rhombohedral potassium niobate, (11-20) biaxial strain, ε = -1.5%; WC (remark: doubtful); hole effective mass (harmonic mean over directions): 1.469 m_e
Ba2GaNbO6 in #123, -1.6% strain applied along the [100] axis; MACE-MPA-0 (machine-learned potential); lowest q = 0 optical phonon frequency ν_opt (minus sign if imaginary): -101.6 cm-1
C8H7ClO2Ru in #2, +3% biaxial strain in (001), no Poisson relaxation; rVV10; electron band mass: 2.65 m_e
SnMg2S3 in #156; LDA; hole effective mass (harmonic mean over directions): 0.987 m_e
CuCoSe2 in #115; LDA (remark: not the ground state); N(E) within ~0.2 eV of E_F: 1.077 states/eV per atom; Fermi-surface average of v_F: 2.489 10⁵ m/s; degree of spin polarisation around E_F: -33.19 %; largest local spin magnetic moment μ_spin: 1.590 Bohr magnetons
C14 TiCr2, (10-10) biaxial strain, ε = -1.5%; CHGNet 0.3.0 (machine-learned potential); V/N: 13.4 Å^3/atom; vs lab value: unstrained TiCr2 (P63/mmc): volume = 14.05 Å³/atom (diffraction)
PbRhF6 in #148; LDA; N(E) within ~0.2 eV of E_F: 0.845 states/eV per atom; degree of spin polarisation around E_F: -70.85 %; largest local spin magnetic moment μ_spin: 0.576 Bohr magnetons
ordered NiWSi1.5Ge0.5 in #99; HSE; ΔE_f: 0.04 eV per atom
Ce2GeCl2 in #164, at 6 gigapascals; HSE06+D3(BJ); net magnetic moment μ: 0.40 μB per atom
ordered SnZrSe3.5Te0.5 in #6; rev-vdW-DF2; ΔE_f: -0.76 eV per atom
MgSc2SnO6 in #164; r2SCAN+D3(BJ) (remark: doubtful); hole effective mass (harmonic mean over directions): 1.897 m_e
ordered Ga0.25Al0.75Sb0.25P0.25As0.5 in #38; PET-MAD-S 1.6+D3(BJ) (machine-learned potential); V/N: 23.4 Å^3/atom